DFT results

| Crystal | Space group | Case | measured | Functional | Remark | Average volume per atom [Å³/atom] |
|---|---|---|---|---|---|---|
| GeSc2Se2Te2 | I-4m2 | -1.2% biaxial strain in the (001) plane | - | DFT (LDA) | - | 24.1 |
| rhombohedral lead tin sulfide (PbSn3S4) | R-3m | at a pressure of 1.5 GPa | - | DFT (r2SCAN) | - | 24.3 |
| rhombohedral indium oxide (In2O3) | R-3 | - | In2O3 (R-3c): volume 12.61 Å³/atom (diffraction) | CHGNet 0.3.0+D3(BJ) (machine-learned potential) | - | 13.7 |
| rutile ZnF2 | P4_2/mnm | - | volume 11.55 Å³/atom (diffraction) | DFT (PBE) | doubtful | 12.2 |
| monoclinic hafnium titanium silicide (HfTi7Si8) | Pm | uniaxial [100] strain of -2.4% | - | DFT (PBE) | - | 15.0 |
| trigonal intermetallic Ag2CoAl | P3m1 | at a pressure of 2.5 GPa | - | EAM (force field) | - | 15.2 |
| cubic intermetallic RhCo | Fd-3m | - | - | DFT (LDA) | - | 11.9 |
| Nb2ZrO6 | Immm | -0.75% biaxial strain in the (001) plane | - | SevenNet-l3i5 (machine-learned potential) | - | 10.9 |
| hcp Mg | P63/mmc | +2.25% uniaxial strain along [11-20] | unstrained Mg (P63/mmc): volume 23.24 Å³/atom (diffraction) | LAK | - | 22.3 |
| tetragonal rubidium niobium oxide (RbNbO3) | P4mm | - | RbNbO3 (P-1): volume 17.24 Å³/atom (diffraction) | SevenNet-l3i5+D3(BJ) (machine-learned potential) | - | 16.7 |
| defect chalcopyrite CdGa2Te4 | - | - | volume 31.32 Å³/atom (diffraction) | DFT (PBE) | - | 33.5 |
| tetragonal NbSiC2 | P-4m2 | - | - | RPBE | - | 12.8 |
| tetragonal strontium aluminum lead oxide (SrAl2PbO6) | P4/mmm | at a pressure of 3 GPa | - | PET-OMAD-S (machine-learned potential) | - | 10.5 |
| RuAl2Co | Fm-3m | at 10 GPa | - | DFT (PBE) | - | 12.0 |
| trigonal niobium tin sulfide (NbSn2S6) | P-3m1 | - | - | rVV10 | - | 22.4 |
| orthorhombic intermetallic NbW5IrPt | Pmm2 | - | - | DFT (PBE) | - | 16.1 |
| GeS | Fm-3m | - | GeS (Pnma): volume 20.48 Å³/atom (diffraction) | rVV10 | - | 20.9 |
| tetragonal strontium calcium zirconium oxide (SrCaZr2O6) | I-42m | - | - | DFT (PBE) | - | 13.7 |
| monoclinic copper iron tantalum oxide (CuFeTa2O7) | C2 | - | - | MACE-MPA-0 (machine-learned potential) | - | 13.7 |
| orthorhombic MoAsI | Pnma | -1% biaxial strain parallel to (001) | - | PBE+D3(BJ) | - | 21.8 |
| cubic Cu | Fm-3m | - | volume 11.83 Å³/atom (diffraction) | DFT (PBEsol) | - | 11.4 |
| rock-salt ZnSe | - | - | ZnSe (F-43m): volume 22.55 Å³/atom (diffraction) | DFT (PBEsol) | - | 18.3 |
| orthorhombic magnesium zinc oxide (MgZn6O7) | Imm2 | +1% biaxial strain parallel to (001) | - | DFT (PBE) | - | 12.4 |
| hexagonal titanium osmium phosphide (TiOsP) | P-62m | -2% biaxial strain parallel to (10-10) | - | vdW-DF2 | - | 14.6 |